{"compound": "CsCaHF2", "space_group": "P4/mmm", "system": "Bi dopant on a Ca site (Bi_Ca), 1 of 6 replaced", "method": "hybrid DFT (HSE06)", "remark": "doubtful", "calculated max. energy gap near E_F [eV]": 1.696}
{"compound": "In3PAsSb", "space_group": "P-4m2", "method": "hybrid DFT (HSE06)", "calculated max. energy gap near E_F [eV]": 0.341, "calculated energy separation between the highest filled and lowest empty states [eV]": 0.341}
{"compound": "Na2ScTlCl6", "space_group": "R3", "system": "neutral Sc antisite on the Tl site (Sc_Tl), 40-atom supercell", "method": "DFT (PBEsol)", "calculated max. energy gap near E_F [eV]": 3.177, "calculated energy separation between the highest filled and lowest empty states [eV]": 0.000}
{"compound": "MgCdS2", "space_group": "P-4m2", "system": "neutral Cd antisite on the S site (Cd_S), 32-atom supercell", "method": "GW (G0W0@HSE06)", "calculated max. energy gap near E_F [eV]": 2.422, "calculated energy separation between the highest filled and lowest empty states [eV]": 1.084}
{"compound": "Hf3ZrS5Se3", "space_group": "P3m1", "method": "HSE06+D3(BJ)", "calculated max. energy gap near E_F [eV]": 0.805, "calculated energy separation between the highest filled and lowest empty states [eV]": 0.805}
{"compound": "chalcopyrite CdSiP2", "measured": "band gap = 2.2 eV", "method": "r²SCANh", "calculated max. energy gap near E_F [eV]": 2.092, "calculated energy separation between the highest filled and lowest empty states [eV]": 2.092}
{"compound": "NaHS", "space_group": "R3m", "system": "P dopant on a S site (P_S), 1 of 12 replaced", "method": "DFT (r2SCAN)", "calculated max. energy gap near E_F [eV]": 2.813, "calculated energy separation between the highest filled and lowest empty states [eV]": 0.000}
{"compound": "HgCoC4N4S4", "space_group": "C2", "method": "mBEEF", "calculated max. energy gap near E_F [eV]": 1.903, "calculated energy separation between the highest filled and lowest empty states [eV]": 1.903}
{"compound": "Ag9BS6", "space_group": "P1", "system": "neutral Ag vacancy (site 9 of 9), 32-atom cell", "method": "DFT-LDA", "calculated max. energy gap near E_F [eV]": 0.288, "calculated energy separation between the highest filled and lowest empty states [eV]": 0.000}
{"compound": "Zn8SeTe7", "space_group": "Cm", "system": "neutral Te monovacancy (V_Te) (site 4 of 5), 32-atom supercell", "method": "DD-RSH-CAM", "calculated max. energy gap near E_F [eV]": 2.054, "calculated energy separation between the highest filled and lowest empty states [eV]": 2.054}
{"compound": "K5AuO2Te", "space_group": "P4/mmm", "system": "Mg dopant on an Au site (Mg_Au), 1 of 4 replaced", "method": "hybrid DFT (HSE06)", "calculated max. energy gap near E_F [eV]": 1.487, "calculated energy separation between the highest filled and lowest empty states [eV]": 0.364, "net spin magnetisation per cell [μB]": 1, "highest spin moment of any atom [μB]": 0.027}
{"compound": "Ag2HfCl6", "system": "Zn dopant on an Ag site (Zn_Ag) in a sheet, 1 of 8 replaced", "method": "hybrid DFT (HSE06)", "calculated max. energy gap near E_F [eV]": 3.229, "net spin magnetisation per cell [μB]": 1, "highest spin moment of any atom [μB]": 0.174}
{"compound": "K2NaFeO3", "space_group": "Cmme", "system": "As substituting for O (next to 1 Fe), 1 in 12", "method": "mTASK", "calculated max. energy gap near E_F [eV]": 1.260, "calculated energy separation between the highest filled and lowest empty states [eV]": 1.260}
{"compound": "Ga4Al3Sb7", "space_group": "R3", "method": "hybrid DFT (HSE06)", "calculated max. energy gap near E_F [eV]": 1.337, "calculated energy separation between the highest filled and lowest empty states [eV]": 1.337}
{"compound": "FrVN2", "space_group": "Fd-3m", "system": "Nb dopant on a vanadium site (Nb_V), 1 of 8 replaced", "method": "hybrid DFT (HSE06)", "calculated max. energy gap near E_F [eV]": 1.363, "calculated energy separation between the highest filled and lowest empty states [eV]": 1.363}
{"compound": "Cd5ZnS3Se3", "space_group": "Cm", "system": "neutral Cd monovacancy (V_Cd) (site 2 of 5), 24-atom supercell", "method": "hybrid DFT (HSE06)", "calculated max. energy gap near E_F [eV]": 1.296, "calculated energy separation between the highest filled and lowest empty states [eV]": 0.000, "highest spin moment of any atom [μB]": 0.379}